- InAlP₂ (space group P4̄m2), +1% (001) biaxial strain: WC calculated minimum vertical band gap 1.561 eV; vs experiment: In0.5Al0.5P (zincblende random alloy, F-43m): smallest direct gap = 2.6 eV (film, low-temperature optical absorption)
- indium monoselenide (InSe) (space group Pnnm): GGA-PBEsol (remark: doubtful: it relaxed to a cell whose proportions differ from the given one's by over 8%) calculated minimum vertical band gap 1.023 eV; vs experiment: InSe (layered): smallest direct gap = 1.42 eV (optical)
- InGa3N4 (space group P3m1): GGA-PBEsol calculated minimum vertical band gap 0.682 eV; vs experiment: In0.25Ga0.75N (alloy, wurtzite, P63mc): band gap = 2.71 eV (film, spectroscopic ellipsometry)
- TaRuBi (space group F4̄3m): HSE calculated minimum vertical band gap 1.554 eV
- CaGeP₂ (space group I4̄2d): optB88-vdW calculated minimum vertical band gap 1.607 eV
- vacancy-ordered double perovskite Rb2PbCl6 (space group Fm-3m), on the lattice of Rb2PoCl6: HSE calculated minimum vertical band gap 2.464 eV
- MgY₄Se₇ (space group Cm), uniaxially strained by +3% along [010]: HSE calculated minimum vertical band gap 1.963 eV
- HfAuAl (space group F-43m): r²SCAN calculated minimum vertical band gap 0.994 eV